Simulation summary

According to r2SCAN-L, NbPb2S5Se [P3m1] (remark: doubtful: it includes the strain energy of another functional's geometry) has a formation energy of -0.4 eV per atom.

According to DFT (PBEsol), CrFe₃Nb₂ [P6₃/mmc, #194] (+2.4% axial strain along [0001] at fixed cross-section) has a density of states within about 0.4 eV of the Fermi level of 1.364 states/eV per atom, a spin polarisation near the Fermi level of -11.76 %, a largest spin moment on one atom of 0.866 μB, an energy relative to the unstrained cell of 8.416 meV/atom and a uniaxial stress, positive in tension of 8.465 GPa.

According to SevenNet-0 (machine-learned potential), AuCu₃Te₂ [I4₁32, #214] has a volume of 20 Å³ per atom.

According to DFT (PBEsol), W4Ru2CoCu [Amm2] (-1% uniaxial strain along [001]) (remark: doubtful) has an energy relative to the unstrained cell of 1.328 meV/atom.

At the DFT (r2SCAN) level, Ag2TeS [Cmc21] shows a volume of 25 Å³ per atom.

At the revTPSS level, HgS₅SeZn₅ [P3m1, #156] (-2.4% axial strain in the [0001] direction) shows a volume of 21 Å³ per atom.

According to PET-MAD-S 1.6 (machine-learned potential), Cu4In3Bi [Cm] has an energy relative to the Pmm2 order of -0.520 meV/atom.

At the DFT (r2SCAN) level, KVSe2 [P63/mmc] shows a mean electron effective mass of 0.97 electron masses.

According to LDA (VWN), Mn2FePtPd2 [P4mm] (+1.5% uniaxial strain along [110]) (remark: not the ground state) has a net magnetic moment of 2.0 μB per atom.

At the DFT (LDA) level, BiS₄Ta [P2/m, #10] (remark: without LO-TO splitting) shows a highest zone-center phonon frequency of 352 cm⁻¹.

At the mBJ level, ε-FeSi [P2₁3, #198] (ε_biax = -4.5% in the (110) plane) shows a theoretical band gap of 0.2 eV. Experiment gives unstrained FeSi (cubic, P213) a band gap of 0.06 eV (approximate, below 100 K; gap closes at higher temperature).

At the DFT (PBEsol) level, Ca3V2O8 [C2] (on the lattice of Sr3V2O8) shows a theoretical smallest direct gap of 3.541 eV. In experiments on unstrained Ca3V2O8 (R3c), the band gap is 3.55 eV (powder, UV-vis diffuse reflectance).

At the DFT (r2SCAN) level, FLuO [R3̄m, #166] (keeping the DyOF lattice) shows a bulk modulus of 109 GPa.

According to DFT (r2SCAN), AuInNi₂ [F4̄3m, #216] has a density of states within about 0.2 eV of the Fermi level of 0.619 states/eV per atom and a mean Fermi velocity of 5.620 10⁵ m/s.

At the PET-OMAD-S (machine-learned potential) level, As₄Ga₂MgSi [Fmm2, #42] shows a volume of 23 Å³ per atom.

According to PET-MAD-S 1.6 (machine-learned potential), BaCa₂Ge₄SrZn₄ [C2/m, #12] (remark: without LO-TO splitting) has a highest zone-center phonon frequency of 221 cm⁻¹.

At the PBEsol+DMFT level, NiPt₅Si₂Sn [I4̄m2, #119] shows a largest lasting moment of a d shell in the paramagnet of 0.036 μB, a largest instantaneous moment of a d shell of 0.985 μB and a mass enhancement of the quasiparticles of 1.070.

According to rev-vdW-DF2, GaHSiSr [P3m1, #156] (ε_biax = -1.2% in the (101̄0) plane) has an energy relative to the unstrained cell of 2.004 meV/atom and a mean in-plane stress, positive in tension of -1.413 GPa.

At the DFT (LDA) level, AgCuIn [I4/mmm, #139] (remark: without LO-TO splitting) shows a highest zone-center phonon frequency of 186 cm⁻¹.

According to hybrid DFT (HSE06), Ga3AlPBi3 [Pmm2] has a volume of 29 Å³ per atom.

According to SevenNet-l3i5 (machine-learned potential), As₄Cu₂Sr₃Zn₂ [P3̄m1, #164] has a bulk modulus of 52 GPa.

According to DFT (PBEsol), Hf2CoPd3Ge3 [Amm2] has a density of states within about 0.2 eV of the Fermi level of 0.583 states/eV per atom.

At the DFT (LDA) level, Cs₂NaP [P6₃/mmc, #194] (remark: doubtful: it relaxed to a cell whose proportions differ from the given one's by over 8%) shows a bulk modulus of 17 GPa.

According to DFT (PBEsol), Fe₆Ge₆Mn [P6/mmm, #191] has a formation energy of -0.2 eV per atom.

According to rVV10, Cl₂La₂Sn [R3̄m, #166] (remark: doubtful: the gap is so narrow that the bands may be crossed or inverted) has a theoretical band gap of 0.1 eV.

According to DFT (r2SCAN), anatase O₂Ti [I4₁/amd, #141] has a hole mass (harmonic mean over directions) of 1.470 m_e. Measurements on it find a hole mass of 0.8 m_e (anatase, 298 K).

At the rev-vdW-DF2 level, Ta2WMoSe8 [P-6m2] (+1.6% uniaxial strain along [11-20], other dimensions held) shows a density of states within about 0.4 eV of the Fermi level of 0.383 states/eV per atom, an energy relative to the unstrained cell of 2.594 meV/atom and a uniaxial stress, positive in tension of 2.524 GPa.

According to vdW-DF-cx, Al4SiC4 [P63mc] (remark: doubtful: it includes the strain energy of another functional's geometry) has a formation energy of -0.1 eV per atom.

At the DFT (PBEsol) level, CHf₄N₄W [I4mm, #107] shows a volume of 11 Å³ per atom.

According to PET-OMat-S (machine-learned potential), Ir₆Nb₄Ta₃ [R3̄m, #166] has a bulk modulus of 248 GPa.

According to DFT (r2SCAN), CuSiTa [P6₃/mmc, #194] (keeping the HfCuSi lattice) has a mean distance to the nearest neighbour of 2.477 Å and a mean distance from the Ta site to its 12 nearest neighbours of 2.839 Å.

At the DFT (r2SCAN) level, Al₂In₃P₃Sb₂ [Imm2, #44] (keeping the In₃Al₂As₃Sb₂ lattice) shows a theoretical smallest direct gap of 0.562 eV.